| Formula | Symmetry | Case | Method | Remark | Result | observed |
|---|---|---|---|---|---|---|
| SnTaSr2O6 | #225 | - | DFT-PBE | - | ΔHf -2.49 eV/atom | - |
| CdSnO3 (cadmium metastannate) | #155 | -3% biaxial strain in the (11-20) plane | PBE0@PBE | - | calculated electronic band gap 2.72 eV | unstrained CdSnO3 (Pnma): optical gap = 3.0 eV (at an unstated temperature) |
| BaMgMoWO8 | I-4 | - | DFT-PBE | doubtful: it includes the strain energy of another functional's geometry | ΔHf -2.37 eV/atom | - |
| CuWO4 | P-1 | - | DFT-PBE | - | atomic volume 11.9 Å3/atom | volume = 11.02 Å³/atom (diffraction) |
| Cu2ClI | P3m1 | - | SevenNet-0 (machine-learned potential) | - | compression modulus 47 GPa | - |
| Zn3Cu2MgO6 | #146 | - | DFT-PBEsol | doubtful: it includes the strain energy of another functional's geometry | ΔHf -1.24 eV/atom | - |
| W3Ta2S5Se5 | #8 | - | r²SCAN+SOC | - | calculated electronic band gap 0.00 eV | - |
| BiRb6As | #123 | at 4.5 GPa | HSE06+D3(BJ) | - | calculated direct gap Eg,dir 1.402 eV | - |